We ran GGA-PBE on KBa2Cu3As3 (P-62m) and found that its density is 5.32 g/cm³, its energy above competing phases is 6 meV/atom, its cohesive energy is 3.29 eV/atom and its states at Fermi level is 0.21 per eV per atom.

We ran r2SCAN+U on Ti6O11 (Pm) and found that its largest atomic moment is 0.58 μB, its magnetisation is 0.05 T, its size of the spin polarisation at Fermi level is 12 % and its lead of parallel spins over the best other order is 11 meV per magnetic atom.

When AlKS₂ (P4̄3m) is calculated with r²SCAN, the density is 1.70 g/cm³ and the cohesive energy is 3.96 eV/atom.

We ran PET-MAD, harmonic, on a structure that the potential relaxed and DFT didn't on Sr₂Ge₂F (C2/m) and found that its lowest optical phonon at Γ (negative if imaginary) by a learned potential is 67 cm⁻¹, its highest phonon at Γ without the LO shift by a learned potential is 277 cm⁻¹, its lowest phonon among the waves that double the cell (negative if imaginary) by a learned potential is 29 cm⁻¹, its most imaginary phonon (negative, or 0 if there is none) by a learned potential is 0 cm⁻¹, its top of the phonon spectrum by a learned potential is 277 cm⁻¹ and its mean phonon frequency by a learned potential is 145 cm⁻¹.

When Al₃FeZr₂ (R3̄m) is calculated with GGA-PBE, the net moment is 0.27 μB per atom.

When AuIrHo₄ (I422) is calculated with the learned potential PET-OMat, at its own relaxed structure and not DFT's, the volume in a learned potential, at its own relaxed structure is 24.79 Å³ per atom, the formation energy in a learned potential, at its own relaxed structures is -0.594 eV per atom and the energy above rivals in a learned potential, at its own relaxed structures is 126 meV per atom.

We ran r²SCAN on MgCu₃O₄ (P1̄) and found that its net moment is 0.00 μB per atom.

When UY₃O₆ (R3̄) is calculated with r2SCAN+U, the calculated band gap is 0.00 eV.

When Co₅B₂P (I4/mcm) is calculated with r²SCAN, the volume is 9.1 Å³ per atom.

We ran r2SCAN+rVV10 on MgTl₂O₂ (P3̄m1) and found that its volume is 16.5 Å³ per atom.

We ran r²SCAN on Hf₄YN₅ (P6₃/mmc) and found that its net moment is 0.00 μB per atom.

When Cr₂NiSiO₆ (P1̄) is calculated with r2SCAN+U, the density is 4.78 g/cm³ and the energy above competing phases is 124 meV/atom.

When Li₃Co₂P₃O₁₁ (P1) (element: Li) is calculated with r2SCAN+U, the calculated band gap with all the Li removed is 0.86 eV.

When BaCs₂F₄ (Pbca) is calculated with HSE06, the calculated least direct gap is 7.18 eV, the density is 4.16 g/cm³ and the energy above competing phases is 35 meV/atom.

We ran GGA-PBE on CdNiTi₄ (P4/mmm) and found that its energy of formation is -0.18 eV per atom.

When TaUN₃ (Pnma) is calculated with GGA-PBE, the volume is 12.2 Å³ per atom.

We ran r²SCAN on LaMn2SiP (I4mm) and found that its net moment is 0.00 μB per atom.

We ran DD-RSH-CAM with spin-orbit coupling on Ga₂CaSe₄ (Cccm) and found that its calculated excess of the least direct gap over the band gap by DD-RSH-CAM is 0.20 eV.

When Fr2GeF6 (Fm-3m) is calculated with r2SCAN+rVV10, the energy of formation is -3.02 eV per atom.

When KRu2P2 (I4/mmm) is calculated with r²SCAN, the net moment is 0.00 μB per atom.

When CsFeRuAs2 (Pmma) is calculated with r²SCAN, the energy of formation is -0.45 eV per atom.

When TcReF₈ (P4/mmm) is calculated with r2SCAN+rVV10, the net moment is 0.00 μB per atom.

When WFeO₄ (P1̄) is calculated with r2SCAN+U, the largest atomic moment is 3.44 μB, the magnetisation is 0.62 T and the lead of parallel spins over the best other order is 3 meV per magnetic atom. In the lab, WFeO4 (P2/c) shows an ordered moment of 4.75 μB (for Fe, at 30 K, by neutron diffraction, on a powder).

When NiSrN (Pnma) is calculated with r2SCAN+rVV10, the net moment is 0.00 μB per atom.